DFT results

Compound, Space group, Case, Method, Remark, Result, expt.
tetragonal IrO2 (iridium oxide), "P42/mnm, #136", "neutral vacancy on the oxygen sublattice (VO), calculated in a cell of 24 atoms", r²SCAN, -, mean outward shift of the defect site's first shell of neighbours -0.134 Å; largest shift of a host atom 0.211 Å, -
trigonal Cd6S3TeSe2, "P31m, #157", -, revPBE, -, hole mass (harmonic mean over directions) 0.239 m_e, -
Ga5AlN6, P3m1, "neutral N vacancy (site 4 of 6), 48-atom cell", GGA-PBEsol, doubtful, net spin moment of the cell 0.153 μB; largest spin moment on one atom 0.019 μB, -
MgCdZn2Te4, Cm, "(010) surface, 4.4 Å film", LAK, doubtful: it includes the strain energy of another functional's geometry, surface energy 0.25 J/m², -
RbCl, Pm-3m, -, PBE+D3(BJ), doubtful: it includes the strain energy of another functional's geometry, formation energy -2.08 eV per atom, RbCl (Fm-3m): formation enthalpy = -435 kJ/mol (298 K)
rhombohedral GaScIn2O6, "R3, #146", -, GGA-PBEsol, -, mean electronic relative permittivity 4.765; long-wavelength refractive index (mean over directions) 2.183; birefringence (extraordinary less ordinary index) -0.057, -
zinc-blende gallium phosphide, -, -, MS2, -, calculated smallest direct gap 2.535 eV, smallest direct gap = 2.78 eV (E0 end point of the alloy series)
tetragonal SrHfO3, I4/mcm, -, GGA-PBEsol, -, volume 13.4 Å³ per atom, -
HfTiNbN3, Imm2, -, r²SCAN, -, density of states within about 0.2 eV of the Fermi level 0.350 states/eV per atom, -
GaAlN2, Cm, "(010) surface, 7.9 Å film", HSE06@PBE, -, ionization potential 6.60 eV, -
monoclinic Os4Cd3Si3, "C2/m, #12", "neutral vacancy on the cadmium sublattice (VCd) (next to 4 Cd and 8 Os), calculated in a cell of 30 atoms", GGA-PBEsol, -, density of states within about 0.4 eV of the Fermi level 0.656 states/eV per atom, -
tetragonal LaNi2SnSi, "I4mm, #107", "(100) slab, 6.4 Å thin film", GGA-PBEsol, -, density of states within about 0.2 eV of the Fermi level 0.798 states/eV per atom, -